Computed values

## tetragonal V5Al17 (I4/mmm, #139)
r²SCAN results
density: 3.62 g/cm³
energy above competing phases: 34 meV/atom
cohesive energy: 4.11 eV/atom
states at Fermi level: 0.17 per eV per atom

## hexagonal Be2AlCN(11-20) surface (P6_3cm, #185)
r²SCAN results
surface energy: 1.87 J/m²

## orthorhombic ZrTa2N4 (Cmcm, #63)
r²SCAN results
energy of formation: -1.45 eV per atom

## Pd3Pb3Bi4 (I422)
r2SCAN+rVV10 results
volume: 24.6 Å³ per atom

## tetragonal Hg4BeSe5 (I-4, #82)
r2SCAN+rVV10 results
shear modulus: 18 GPa
Young's modulus: 48 GPa

## tetragonal Mn2AsTe (I-42d, #122)
r²SCAN results
bulk modulus: 51 GPa

## orthorhombic MgZn2O3 (Cmc2_1, #36)
HSE results
computed band gap: 3.46 eV
experiment: MgZn2O3 (alloy, P63mc): band gap 3.99 eV (film, optical transmission)

## trigonal Ti2GeO6 (P321, #150)
HSE results
computed band gap: 3.97 eV

## Bi2Ti2O7 (Cc), neutral Ti vacancy, Ti-rich
r²SCAN results
defect formation energy: 13.05 eV

## NbMo2Si6 (C222)
r²SCAN results
shear modulus: 164 GPa
Young's modulus: 390 GPa

## trigonal dititanium nitride (P-3m1, #164)
r²SCAN results
volume: 12.3 Å³ per atom
experiment: Ti2N (I41/amd): volume 12.58 Å³/atom (diffraction)

## monoclinic ScGaO3 (C2/m, #12)
r²SCAN results
net moment: 0.00 μB per atom

## HgBeF4 (I41/amd)
HSE results
computed band gap: 5.14 eV

## cubic VTc2Sb(331) surface (Fm-3m, #225)
r2SCAN+rVV10 results
work function: 4.11 eV

## tetragonal TaMo7Ge4Si12 (P4/mmm, #123)
r²SCAN results
volume: 13.9 Å³ per atom

## tetragonal CoPt2(001) surface (I4/mmm, #139)
r²SCAN results
work function: 5.23 eV

## 6H-BaRuO3 (P63/mmc)
r²SCAN results
bulk modulus: 146 GPa

## SrCd2As6O18 (R-3m), interstitial H
the study of a defect in DD-RSH-CAM (with r2SCAN+rVV10's lattice and size correction) results
interstitial hydrogen's donor level below the conduction-band bottom, by DD-RSH-CAM: 0.47 eV
defect's deepest level by DD-RSH-CAM, from the nearer band edge: 0.47 eV
formation energy of interstitial H⁺ at the valence-band top, from H2 gas, by DD-RSH-CAM: -3.88 eV

## monoclinic ScTi8N11 (C2/m, #12)
r²SCAN results
net moment: 0.00 μB per atom

## SrFeGe2 (P21/m), neutral Fe vacancy, Fe-rich
r²SCAN results
defect formation energy: 0.19 eV

## triclinic AlIrI2Br4 (P-1, #2)
r2SCAN+rVV10 results
computed band gap: 1.89 eV

## Rb2HgI2Cl2 (P21/m), (010) surface
r2SCAN+rVV10 results
surface energy: 0.20 J/m²

## tetragonal OsInGa2 (P4_2nm, #102)
r2SCAN+rVV10 results
energy of formation: -0.15 eV per atom

## monoclinic RbAuSe3 (C2/c, #15)
r2SCAN+rVV10 results
shear modulus: 7 GPa
Young's modulus: 19 GPa

## K19BaO(CN2)8F3 (Cm)
r2SCAN+rVV10 results
energy of formation: -0.99 eV per atom

## orthorhombic Rb2PdTe2 (Immm, #71)
r2SCAN+rVV10 results
volume: 34.7 Å³ per atom

## orthorhombic BaSrGeSi3 (Pnma, #62)
HSE results
computed band gap: 1.20 eV

## trigonal KNaLa4Ge2Te3 (P3m1, #156)
r²SCAN results
density: 5.05 g/cm³
cohesive energy: 4.26 eV/atom

## Ag4Ru4O13 (P2/c), compare: elements
GGA-PBEsol results
volume in PBEsol: 11.96 Å³ per atom
formation energy in PBEsol: -0.650 eV per atom
largest moment on an atom in PBEsol: 0.00 μB

## MgIn6Ti(BO3)8 (R-3)
r²SCAN results
bulk modulus: 167 GPa

## orthorhombic OsPt2(101) surface (Immm, #71)
r²SCAN results
work function: 5.46 eV

## orthorhombic Mg6Zn11As2Te14 (Fmm2, #42)
r²SCAN results
density: 4.84 g/cm³
energy above competing phases: 45 meV/atom
cohesive energy: 2.59 eV/atom